21R-silicon carbide in No. 160, biaxial ε∥ = -0.8%, (0001) plane by Tersoff (force field) -> volume per atom 10.2 Å³/atom [experimental value: unstrained SiC (P3m1): volume = 10.33 Å³/atom (diffraction)]
cubic indium in No. 229 by PW91 -> N(E) within ~0.2 eV of EF 0.458 states/eV per atom, average Fermi velocity 15.17 10⁵ m/s
rhombohedral ordered Hg0.5Zn0.5S0.5Se0.5 in No. 160, biaxial ε∥ = +2%, (0001) plane by GGA-PBEsol -> a 4.128 Å, unit-cell parameter c 79.18 Å, crystallographic density Dx 6.429 g/cm3, mean distance to the closest neighbouring atom 2.446 Å, shortest Zn–neighbor distance in the first coordination shell 2.312 Å, distance from Zn to its farthest first-shell neighbor 2.492 Å
orthorhombic TaTiN2 (tantalum titanium nitride) in No. 44 by PET-OMat-S (machine-learned potential) -> heat of formation -1.39 eV per atom
AsNbO4 in Pmn21, +2.4% uniaxial strain along [001] by MACE-MPA-0+D3(BJ) (machine-learned potential) -> energy relative to the unstrained structure 0.612 meV per atom, uniaxial stress (+ tensile, − compressive) 0.488 GPa
rhombohedral SrAl2ZrO6 (strontium aluminum zirconium oxide) in No. 155 by GGA-PBE (remark: doubtful) -> hole eff. mass (directional harmonic avg.) 1.971 m₀
monoclinic CoPt7Ni6 intermetallic in No. 12 by MACE-MPA-0 (machine-learned potential) (remark: without LO-TO splitting) -> maximum zone-center phonon frequency (no LO-TO splitting) 215 cm^-1
monoclinic Ti2IrPtSi4 (titanium iridium platinum silicide) in No. 6, biaxial ε∥ = +1.5%, (100) plane by GGA-PBE -> N(E) within ~0.2 eV of EF 0.469 states/eV per atom